DFT results

Na2ZnSiTe4 (I-4, No. 82) by PBEsol (remark: doubtful: it relaxed to a cell whose proportions differ from the given one's by over 8%) -> V/N 31.7 Å³ per atom
β-AgAlO2 by r2SCAN -> V/N 12.7 Å³ per atom; vs observed: volume = 12.73 Å³/atom (diffraction)
cubic antiperovskite Ba3SnO, +1.5% biaxial strain in the (001) plane by WC -> V/N 32.1 Å³ per atom; vs observed: unstrained Ba3SnO (Pm-3m): volume = 32.34 Å³/atom (diffraction)
YLu2Sc3Pd6 (Immm, No. 71), +0.5% uniaxial strain along [001] by PET-OMat-S (machine-learned potential) -> V/N 19.6 Å³ per atom
SiCl4 (I-43m, No. 217), at 0.5 GPa by LDA -> V/N 27.6 Å³ per atom
Na2ScInCl6 (R3, No. 146), R3 order with 50% unlike pairs by SevenNet-0 (machine-learned potential) -> V/N 27.1 Å³ per atom
CdMg5Se6 (P3m1) by r2SCAN -> V/N 26.6 Å³ per atom
ScAgS2 (P3m1, No. 156) by r2SCAN -> V/N 20.9 Å³ per atom
Si (P42/mnm) by HSE06 -> V/N 22.9 Å³ per atom; vs observed: Si (Fd-3m): volume = 20.02 Å³/atom (298 K, diffraction)
Sr3VN3 (Cmcm, No. 63) by vdW-DF2 -> V/N 19.8 Å³ per atom
MgZn3Se2Te2 (Cmm2, No. 35) by PET-OMAD-S (machine-learned potential) -> V/N 26.2 Å³ per atom
Mg2RhAl3 (R-3m), at 5 GPa by HSE03 -> V/N 15.9 Å³ per atom
NaScSSe (R3m, No. 160) by r2SCAN -> V/N 21.5 Å³ per atom
PbHgSeTe (Pmm2, No. 25) by r2SCAN -> V/N 37.8 Å³ per atom
Pd4CuAgSn2 (P4/nmm, No. 129), at 4 GPa by r2SCAN -> V/N 15.7 Å³ per atom
Mo5Ni2 (C2/m, No. 12), at 6 GPa by CHGNet 0.3.0 (machine-learned potential) (remark: doubtful: it relaxed to a cell whose proportions differ from the given one's by over 8%) -> V/N 14.1 Å³ per atom